Computed values

monoclinic BaBi₂F₈ (C2/m)
functional: r2SCAN
number of 5p electrons per barium atom in filled states: 6.0
Ba 5p-band center vs. VBM (occupied states): -9.95 eV
number of 6s electrons per bismuth atom in filled states: 1.9
Bi 6s-band center vs. VBM (occupied states): -7.19 eV
number of 6p electrons per bismuth atom in filled states: 0.9
Bi 6p-band center vs. VBM (occupied states): -4.21 eV

tetragonal Ca₃Pt₄Y (I4/mmm)
functional: r2SCAN
minimum Ca–Pt interatomic distance: 2.97 Å
minimum Y–Pt interatomic distance: 2.97 Å

tetragonal CaGeNi₂Si (I4mm)
functional: r2SCAN
magnitude of the Ni quadrupole coupling constant: 0.754 MHz
highest NQR transition frequency for Ni: 0.399 MHz
main component Vzz of the EFG tensor at Ge: 5.60 ×10²¹ V/m²
electric field gradient asymmetry η at the germanium nucleus: 0.00
magnitude of the Ge quadrupole coupling constant: 26.5 MHz
highest NQR transition frequency for Ge: 4.42 MHz

orthorhombic AlCuZn₂ (Pmmn)
functional: r2SCAN
plasma frequency: 7.30 eV
RMS Fermi velocity: 12.3 ×10⁵ m/s
resistivity–mean free path product (ρλ): 11.8 ×10⁻¹⁶ Ω m²
minimum plasma energy ħω_p: 5.99 eV
Drude plasma energy (maximum over directions): 9.04 eV
ρ × λ (best axis): 8.17 ×10⁻¹⁶ Ω m²

MgGaSn4 (P21/c)
functional: r2SCAN
plasma frequency: 5.79 eV
RMS Fermi velocity: 8.82 ×10⁵ m/s
resistivity–mean free path product (ρλ): 13.8 ×10⁻¹⁶ Ω m²
minimum plasma energy ħω_p: 4.76 eV
Drude plasma energy (maximum over directions): 6.85 eV
ρ × λ (best axis): 10.2 ×10⁻¹⁶ Ω m²

orthorhombic CrS₄ScZn (Imma)
functional: r2SCAN
me*[010]: 0.38 mₑ
conduction-band effective mass along a: 0.48 mₑ
me*[001]: 0.85 mₑ

orthorhombic NdPd₂Si (Pnma)
functional: r2SCAN
CIE 1976 lightness: 78
a* coordinate in CIELAB color space: -2
CIE b*: 8
C*ab: 8

monoclinic Mg₃N₄SrTi (Cm)
functional: r2SCAN
hole mass along the b-axis: 1.1 mₑ
hole eff. mass (9° from c): 1.3 mₑ
mh* (9° from a*): 3.3 mₑ

orthorhombic CuIr₂La₂ (Immm)
functional: r2SCAN
real part ε1 of the complex permittivity for 633 nm light: 5.2
Im(ε) at 633 nm: 20

HfAgZn2 (Cmcm)
functional: r2SCAN
abs. cross section per particle volume (small sphere in water, 400–700 nm): 17 μm²/μm³
abs. cross section per particle volume (small sphere in water, 700–1350 nm): 5.2 μm²/μm³

orthorhombic BCl₆Sc₄ (Pbam)
functional: r2SCAN
mass per unit volume: 2.55 g/cm³

Zn2SnTa2O8 (C2/c)
functional: r2SCAN
electron DOS mass mde: 7.4 mₑ
300 K effective density of conduction-band states NC: 5.1e+20 per cm³
energy offset of the second conduction band from the first: 0.01 eV
mh*: 5.4 mₑ
m*_DOS,h: 7.2 mₑ
VB effective density of states at room temperature: 4.9e+20 per cm³

tetragonal OSc₂YZn (P4/mmm)
functional: r2SCAN
shear modulus G: 72.3 GPa
Young's modulus: 175 GPa
ν: 0.21
mass per unit volume: 4.81 g/cm³
bulk modulus (K): 99.2 GPa
A^U: 0.08

rhombohedral CdF₈Rb₃Tl₃ (R3̄m)
functional: r2SCAN
ab-plane effective electron mass: 0.61 mₑ
me*[001]: 0.44 mₑ

CaGe2As2 (P42mc)
functional: HSE06
computed minimum direct band gap: 0.51 eV
computed band gap with SOC: 0.20 eV
computed minimum vertical band gap in the presence of SOC: 0.52 eV

C10H8Br2Cl2CuN2 (P21/c)
functional: r2SCAN+rVV10
number of 2p electrons per carbon atom in filled states: 2.8
C 2p-band center vs. VBM (occupied states): -5.56 eV
number of 4p electrons per bromine atom in filled states: 5.0
Br 4p-band center vs. VBM (occupied states): -2.73 eV
number of 3p electrons per chlorine atom in filled states: 5.6
Cl 3p-band center vs. VBM (occupied states): -1.73 eV

orthorhombic CrMo₂Si₆ (C222)
functional: r2SCAN shifted to the HSE06 gap
refractive index in the long-wavelength limit: 4.86
high-frequency dielectric constant: 23.7
refractive index at 589 nm: 6.27
static electronic birefringence: 0.259
optical anisotropy Δn (589 nm): 0.990
lowest photon energy with direct absorption coefficient α_dir ≥ 1 μm⁻¹: 1.22 eV

CsRbP3 (Fmmm)
functional: r2SCAN+rVV10
average net Bader charge per Cs atom: 0.77 e
average net Bader charge per Rb atom: 0.78 e
average net Bader charge per P atom: -0.51 e

orthorhombic CoGaZn₂ (Pmmn)
functional: r2SCAN
V/N: 12.8 Å3/atom

CsHgBr3 (P3121)
functional: HSE06
computed energy gap: 2.07 eV
experiment: CsHgBr3 (trigonal noncentrosymmetric, P32): band gap 3.0 eV (powder, UV-vis diffuse reflectance)

tetragonal AlPd₁₂Sn₃ (P4/mmm)
functional: r2SCAN
abs. cross section per particle volume (small sphere in water, 400–700 nm): 13 μm²/μm³
abs. cross section per particle volume (small sphere in water, 700–1350 nm): 2.8 μm²/μm³

cubic CuHfPtZn (F4̄3m)
functional: r2SCAN
abs. cross section per particle volume (small sphere in water, 400–700 nm): 19 μm²/μm³
abs. cross section per particle volume (small sphere in water, 700–1350 nm): 5.3 μm²/μm³

(N2H6)(BF4)2 (P-1)
functional: r2SCAN+rVV10 shifted to the HSE06 gap
lowest photon energy with direct absorption coefficient α_dir ≥ 1 μm⁻¹: 10.63 eV
computed excess of the optical onset over the energy gap: 0.20 eV
lowest photon energy with direct absorption coefficient α_dir ≥ 10 μm⁻¹: 11.25 eV
α_direct at λ = 589 nm: 0.00 per μm
maximum theoretical PV efficiency for a 0.5-micrometer-thick absorber (direct absorption only): 0.0 %

hexagonal C₂InNb₄Sn (P6̄m2)
functional: r2SCAN
E_f: -0.50 eV per atom

triclinic LaN₃O₃SrTa₂ (P1)
functional: r2SCAN
second-order elastic constant C11: 312 GPa
second-order elastic constant C12: 89.2 GPa
second-order elastic constant C13: 135 GPa
second-order elastic constant C22: 300 GPa
second-order elastic constant C23: 132 GPa
second-order elastic constant C33: 204 GPa

orthorhombic Ba₈PdPt₂Rh (Cmmm)
functional: r2SCAN
Im ε_inter at ħω = 0.5 eV: 22
Im ε_inter at ħω = 0.75 eV: 23
Im ε_inter at ħω = 1 eV: 20
Im ε_inter at ħω = 1.25 eV: 19
Im ε_inter at ħω = 1.5 eV: 18
Im ε_inter at ħω = 2 eV: 8.2

monoclinic Cu₂NiO₄ (C2/m)
functional: r2SCAN+U
me*[010]: 1.0 mₑ
me*[001]: 1.2 mₑ
conduction-band effective mass along the bc-plane normal: 15 mₑ

trigonal BaINiO₆ (P312)
functional: r2SCAN
ab-plane effective electron mass: 3.9 mₑ
me*[001]: 7.8 mₑ

tetragonal AgInMg₂Te₄ (I4̄2m)
functional: r2SCAN+rVV10
valence-band separation Ev1 − Ev2: 0.00 eV

orthorhombic CrFe₂Ir₃ (Cmmm)
functional: r2SCAN
maximum sphere-projected spin moment: 3.17 μB

BiUTiO6 (P-31c)
functional: r2SCAN+U
minimum Ti–O interatomic distance: 1.98 Å
minimum U–O interatomic distance: 2.15 Å
minimum Bi–O interatomic distance: 2.39 Å

monoclinic CaEu₂O₆Re (P2₁/c)
functional: r2SCAN
number of 5d electrons per europium atom in filled states: 1.0
occupied Eu 5d band centre relative to EF: -4.88 eV
number of 4f electrons per europium atom in filled states: 6.6
occupied Eu 4f band centre relative to EF: -0.50 eV
number of 5d electrons per rhenium atom in filled states: 4.2
occupied Re 5d band centre relative to EF: -5.29 eV